## Cr2Ti2O7 (P-1)
r2SCAN+U results
net moment: 0.00 μB per atom

## rhombohedral Ba3Bi2In2KO12 (R-3m)
r2SCAN meta-GGA results
spin polarisation of the current, negative for the minority spin: -58 %
lowest plasma frequency of any direction: 0.70 eV
highest plasma frequency of any direction: 1.39 eV
resistivity times mean free path: 93.4 10⁻¹⁶ Ω m²
resistivity times mean free path, along the best axis: 67.6 10⁻¹⁶ Ω m²
resistivity times mean free path, along the worst axis: 392.4 10⁻¹⁶ Ω m²

## Zn4Be3Ge3O13 (P-43n)
r2SCAN meta-GGA results
density: 4.48 g/cm³
energy above competing phases: 43 meV/atom
cohesive energy: 4.87 eV/atom

## zircon-type praseodymium orthovanadate
r2SCAN+U results
remark: 4f moments left out
net moment: 0.00 μB per atom

## hexagonal copper chromium disulfide (CuCrS2) (P63mc)
r2SCAN+rVV10 results
largest atomic moment: 2.79 μB
magnetisation: 0.00 T
lead of parallel spins over the best other order: -6 meV per magnetic atom
experiment: CuCrS2 (R3m): ordered moment = 2.37 μB (for Cr, by neutron diffraction)

## AlZr6N8 (P3m1)
r2SCAN meta-GGA results
contrast of the reflectance between polarisations at 800 nm: 14 points

## orthorhombic C3Cr4N(112) surface (Pmm2), no spin
r2SCAN meta-GGA results
surface energy: 3.49 J/m²

## Ti4NbCN4 (P63/mmc)
r2SCAN with the coupling to phonons results
Sommerfeld coefficient γ in r2SCAN: 14.83 mJ/(mol K²)

## orthorhombic B8MoWY2 (Pmc21)
r2SCAN meta-GGA results
density: 7.11 g/cm³
energy above competing phases: -1 meV/atom
cohesive energy: 6.60 eV/atom

## calcite-type ScBO3 (R-3c)
r2SCAN meta-GGA results
density: 3.44 g/cm³
cohesive energy: 7.02 eV/atom
experiment: density = 3.47 g/cm³ (calcite, X-ray)

## tetragonal BaLi2Se4Si (I-42m), carriers: holes
a model fitted to full electron-phonon transport (PBEsol, on bands fitted to HSE06's, with spin-orbit coupling) results
best power factor with holes, as a mean over directions, by a model fitted to full matrix elements: 3.0 μW/(cm K²)

## orthorhombic Na2NiO2 (Immm)
r2SCAN+U results
bulk modulus: 83 GPa

## Be2GeO4 (Pnma)
r2SCAN meta-GGA results
lattice thermal conductivity in its best direction at 300 K by the Boltzmann equation in r2SCAN: 52.61 W/(m K)
ratio of the lattice thermal conductivity to the linear expansion at 300 K in r2SCAN: 9.29 MW/m

## tetragonal B2GeMo4Tc (I4/mcm)
isotropic Eliashberg theory in r2SCAN results
superconducting temperature by isotropic Eliashberg theory: 15.8 K

## orthorhombic In2O2Y5 (Imma)
phonons alone in r2SCAN, at 300 K results
mean free path of electrons at 300 K in r2SCAN, with any correction for spin-orbit coupling: 3.7 nm
phonon-limited resistivity at 300 K in r2SCAN, with any correction for spin-orbit coupling: 110.86 μΩ cm

## tetragonal copper aluminum sulfide (CuAlS2) (P-4m2), temperature: 300
Boltzmann equation in PET-MAD, on a structure that the potential relaxed and DFT didn't results
mean lattice thermal conductivity at 300 K by the Boltzmann equation in a learned potential: 8.92 W/(m K)
lattice thermal conductivity in its best direction at 300 K by the Boltzmann equation in a learned potential: 10.29 W/(m K)
lattice thermal conductivity in its worst direction at 300 K by the Boltzmann equation in a learned potential: 6.18 W/(m K)
ratio of the best direction's lattice thermal conductivity to the worst's at 300 K by the Boltzmann equation in a learned potential: 1.66
mean lattice thermal conductivity with one isotope of each element at 300 K by the Boltzmann equation in a learned potential: 8.98 W/(m K)
mean width of the phonons, as a share of their frequency, at 300 K by the Boltzmann equation in a learned potential: 3.09 %

## tetragonal BiHfSb (P4/nmm)
r2SCAN+rVV10 results
net moment: 0.00 μB per atom

## hexagonal Ga3Mo2Se7 (P-6)
MPB, on r2SCAN+rVV10 with the gap of HSE06 results
least pitch of two waveguides at 1550 nm: 1094 nm

## rhombohedral Pt5Te6 (R-3m)
r2SCAN+D4 results
density: 11.15 g/cm³
energy above competing phases: 0 meV/atom
states at Fermi level: 0.35 per eV per atom

## monoclinic Cd2I3MgP (Pm)
DD-RSH-CAM with spin-orbit coupling results
theoretical excess of the least direct gap over the band gap by DD-RSH-CAM: 0.00 eV

## rhombohedral Co5Ge5Li3Ta2Ti3 (R3m)
r2SCAN meta-GGA results
volume: 13.1 Å³ per atom

## monoclinic As2HLa2P3Si2(100) surface (P21)
r2SCAN meta-GGA results
surface energy: 0.69 J/m²

## tetragonal As2BaHg2 (I41/amd)
r2SCAN meta-GGA results
volume: 32.8 Å³ per atom

## BaZnBe2(BO3)2F2 (P-3)
HSE06 hybrid DFT results
volume: 10.2 Å³ per atom